Simulation summary

| crystal | symmetry | system | measured | theory | remark | result |
|---|---|---|---|---|---|---|
| ordered AlP₀.₇₅As₀.₂₅ | Pmm2 | - | - | GFN1-xTB (tight binding) | - | E − E(Amm2 ordering) -2.116 meV atom⁻¹ |
| Ni6AlSn2 | P-62m | - | - | LDA | - | N(EF) 0.552 states/eV per atom |
| Au₂PbSb₂ | Cmcm | - | - | PET-MAD-S 1.6 (machine-learned potential) | - | lowest zone-center optical phonon frequency (negative if imaginary) -40.79 1/cm |
| ordered WS₀.₂₅Se₁.₇₅ | P3m1 | -3% [11-20] uniaxial strain | - | MACE-MPA-0+D3(BJ) (machine-learned potential) | - | mean atomic volume 19.9 Å³ per atom |
| Al₃P₂Sb | P3m1 | - | - | PBEsol | - | mean atomic volume 23.2 Å³ per atom |
| Sc2AlN3 | P-3m1 | -1.2% uniaxial strain along [0001] | - | PBEsol | doubtful: the gap is so narrow that the bands may be inverted | harmonic mean of the directional hole effective masses 0.425 m₀ |
| ordered Sn₀.₄Ge₀.₆ | Cm | +2.25% equibiaxial strain in (001) | - | r2SCAN | - | maximum distance from Ge to its first-shell neighbors 2.732 angstrom; out-of-plane strain normal to (001) -1.441 % |
| CdCl2-type NiCl₂ | - | - | - | LDA | without LO-TO splitting | maximum zone-center phonon frequency (no LO-TO splitting) 277 1/cm |
| Si | Ia-3 | - | volume 18.26 Å³/atom (diffraction) | PBEsol | - | mean atomic volume 18.0 Å³ per atom |
| Sr₂HfRuO₆ | I4/m | +1.2% [110] uniaxial strain | - | PBE | - | calculated band-gap energy 0.00 eV |
| ordered Sn₁.₅Ge₁.₅N₄ | C2 | +1% [100] uniaxial strain | - | RPBE | - | electron effective mass m* 0.12 m₀ |
| In₂O | Pn-3m | - | - | MS2 | - | N(E) within ~0.2 eV of EF 0.478 states/eV per atom |
| SrAgAs | P6₃/mmc | - | Debye temperature 220 K (single crystal, calorimetric, low-temperature Cp/T fit with T^3 and T^5 terms) | r2SCAN | - | single-crystal elastic constant C44 29.45 GPa; VRH Poisson's ratio 0.240; longitudinal acoustic velocity (polycrystalline average) 4.132 km/s; speed of sound (shear waves, polycrystal) 2.416 km/s; Debye temperature derived from elastic moduli 272.9 K |
| In₂AlSb₃ | C222₁ | - | - | PET-OMAD-S+D3(BJ) (machine-learned potential) | - | Debye temperature derived from elastic moduli 210.5 K |
| GeSi₁₃ | Cm | -3% equibiaxial strain in (001) | - | Tersoff (force field) | - | mean atomic volume 19.5 Å³ per atom |
| AlCu | Pmmn | +2.4% equibiaxial strain in (010) | unstrained AlCu (C2/m): volume 14.03 Å³/atom (diffraction) | EAM (force field) | doubtful: it relaxed to a cell whose proportions differ from the given one's by over 8% | mean atomic volume 14.7 Å³ per atom |
| K6FeSi2O8 | P-1 | - | - | PBE+U | - | E_form -2.38 eV per atom |
| Pd₅Hg | P3m1 | +0.5% equibiaxial strain in (11-20) | - | PBE | - | out-of-plane strain normal to (11-20) -0.661 % |
| Zn₄SnS₆ | Cc | - | - | r2SCAN | doubtful: it includes the strain energy of another functional's geometry | E_form -0.64 eV per atom |
| Sn₂GeTe₃ | P-3m1 | +2% [0001] uniaxial strain | - | PBEsol | - | uniaxial tensile stress (negative in compression) 1.061 GPa |
| Hg₃S₂Se | P3m1 | - | - | PBE | - | E_form -0.17 eV per atom |
| ordered Hf₀.₂₅Ti₀.₇₅O₂ | C222 | +4.5% equibiaxial strain in (010) | - | GFN1-xTB (tight binding) | - | mean atomic volume 11.1 Å³ per atom |
| PbSi₃Ge₄ | P-4m2 | - | - | MACE-MPA-0 (machine-learned potential) | - | bulk elastic modulus 57 GPa |
| AgCuCl₂ | P3m1 | +1.2% equibiaxial strain in (0001) | - | MACE-MPA-0+D3(BJ) (machine-learned potential) | - | mean atomic volume 22.2 Å³ per atom |